Simulation summary

| compound | symmetry | experiment | functional | calculated bandgap energy [eV] |
|---|---|---|---|---|
| CuBe2BS4 | #62 | - | DD-RSH-CAM with spin-orbit coupling | 3.91 |
| M-diniobium pentoxide | - | Nb2O5 (phase not stated): band gap = 3.4 eV (approximate) | DFT-HSE06 | 2.86 |
| MgSn3Ge4Te8 | R3m | - | DFT-HSE06 | 0.51 |
| AlVO4 | P-1 | - | DFT-HSE06 | 4.74 |
| GeSe | P63mc | GeSe (Pnma): band gap = 1.08 eV (indirect) | HSEsol | 2.10 |
| wurtzite-stannite copper cadmium germanium sulfide | #31 | band gap = 2.05 eV (orthorhombic wurtzite-like, quoted from earlier experiment) | DFT-HSE06 | 1.68 |
| ordered In0.5Al1.5O3 | #33 | - | DFT-HSE06 | 5.18 |
| BiInO3 | Pna21 | - | DFT-HSE06 | 4.18 |
| Mg2Ni2Al2O9 | #165 | - | GW (G0W0 from r²SCAN) | 2.62 |
| Be6SiO8 | Cmc21 | - | DFT-r2SCAN | 7.52 |
| AlSiAs | #31 | - | DD-r²SCANH with spin-orbit coupling | 1.59 |
| gamma-BIBO | - | BiB3O6 (C2): band gap = 4.55 eV (single crystal) | DFT-HSE06 | 4.75 |
| Li2In3Ge3 | #119 | - | DFT-PBEsol | 0.00 |
| WCo2 | I4/mmm | - | DFT-r2SCAN | 0.00 |
| ZrNbC2 | #129 | - | DFT-r2SCAN | 0.00 |
| RbBa2TiO4F | #140 | - | G0W0 with spin-orbit coupling | 6.10 |